Computed values

Compound & Symmetry & Method & Volume [Å³/atom] & experiment \\
\hline
ZrCo4As2 & P42/mnm & r2SCAN meta-GGA & 13.3 & - \\
ScRu$_{2}$Sn & No. 225 & r2SCAN meta-GGA & 16.2 & - \\
CsNa$_{2}$PSe$_{4}$ & No. 121 & r2SCAN+rVV10 & 30.3 & - \\
Rb$_{3}$CuO$_{2}$ & No. 14 & r2SCAN meta-GGA & 23.6 & volume 23.79 Å³/atom (diffraction) \\
Cs2LiEuBr6 & Fm-3m & r2SCAN+rVV10 & 33.6 & - \\
Y$_{2}$Ir$_{3}$Sn$_{5}$ & No. 36 & r2SCAN meta-GGA & 21.1 & - \\
YIn2Sn & I-4m2 & r2SCAN meta-GGA & 25.0 & - \\
NaPa(AsO4)2 & I-4m2 & r2SCAN meta-GGA & 13.0 & - \\
TlNb(PO$_{4}$)$_{2}$ & No. 12 & r2SCAN meta-GGA & 15.8 & - \\
FeCoNi & I4mm & r2SCAN meta-GGA & 11.1 & - \\
BaLaZn2Ge2 & P-3m1 & r2SCAN meta-GGA & 25.3 & - \\
HfZr$_{6}$Zn$_{5}$ & No. 71 & r2SCAN meta-GGA & 19.1 & - \\
La2MgCo2 & P4/mbm & r2SCAN meta-GGA & 24.0 & - \\
PaZrSe$_{4}$ & No. 12 & r2SCAN+rVV10 & 28.3 & - \\
Sr$_{3}$As$_{2}$O & No. 55 & r2SCAN+rVV10 & 24.4 & - \\
PrSiAs$_{3}$ & No. 33 & r2SCAN meta-GGA & 23.7 & - \\
Ra$_{2}$CuBr$_{6}$ & No. 14 & r2SCAN+U+rVV10 & 33.1 & - \\
Rh2Pd2Pt & Cmcm & r2SCAN meta-GGA & 14.5 & - \\
Ra5AmO6 & C2/m & r2SCAN meta-GGA & 22.0 & - \\
Ti2V2Mo3 & C2/m & r2SCAN meta-GGA & 15.3 & - \\
Sr$_{2}$Mg$_{12}$In$_{7}$ & No. 147 & r2SCAN meta-GGA & 25.9 & - \\
FrLa$_{2}$F$_{7}$ & No. 65 & r2SCAN meta-GGA & 21.4 & - \\
Rh$_{2}$InSi & No. 63 & r2SCAN meta-GGA & 15.1 & - \\
CsLi$_{2}$(OH)$_{3}$ & No. 11 & r2SCAN meta-GGA & 11.3 & - \\